Computed values

compound  space group  system  theory  remark  result  experimental value
Ac3AgS2  P4/nmm  -  r²SCAN+rVV10  -  formation energy -1.50 eV/atom  -
Ti3Ge  P4_2/n, #86  -  r2SCAN  -  volume 16.9 Å³/atom  -
Pb2TeF2  I4/mmm, #139  -  r²SCAN+rVV10  -  volume 22.2 Å³/atom  -
Ba2InAlO5  P-6m2  ion: O, by: vacancy, directions: 1  HSE06 (on a learned potential's structures, which DFT didn't relax again where its forces were small, with any size correction from that potential's own relaxations, and in HSE06's lattice)  here with no correction for the supercell's size  migration barrier for O by vacancies along the easiest path, by HSE06 1.08 eV  -
Mn3Ir2Sb3  Imm2, #44  -  r2SCAN  -  volume 20.4 Å³/atom  -
rock-salt SrTe  Fm-3m  -  HSE06  -  calculated least direct gap 3.29 eV  smallest direct gap = 3.6 eV (optical spectroscopy)
LaGd(10-12) slab  P6_3/mmc, #194  -  r2SCAN  -  surface energy 0.82 J/m2  -
ZrNbN2(001) slab  P4/nmm, #129  -  r2SCAN  -  work function 2.11 eV  -
UO2Cl2·H2O  P21/m  -  r²SCAN+rVV10  -  magnetic moment 0.00 μB/atom  -
Pd2IrTe3(001) slab  Pnma, #62  -  r2SCAN  -  surface energy 0.50 J/m2  -
spinel CdAl2S4  Fd-3m  -  G0W0 from r²SCAN  -  electrons' onset of fast impact ionisation by G0W0 7.8 eV; lifetime of electrons 15 eV above the conduction bottom by G0W0 0.73 fs; calculated band gap by G0W0, as the ionisation rates use it 4.12 eV  CdAl2S4 (tetragonal, I-4): band gap = 4.2 eV (approximate)
LaYI2Cl4  R32, #155  -  HSE06  -  volume 45.7 Å³/atom  -
LiTl11Pa4F32  Pm, #6  -  PBE0  -  density 6.67 g/cm³; energy above competing phases 12 meV/atom  -
BaPbIn2Ge8N14  P3, #143  -  r2SCAN  -  calculated band gap 2.04 eV  -
La3Y5Al8O24  Pm, #6  -  r2SCAN  -  density 5.78 g/cm³; energy above competing phases 24 meV/atom; cohesive energy 6.84 eV/atom  -
Cs3Y2I9  P6_3/mmc, #194  -  HSE06  -  calculated band gap 3.60 eV  -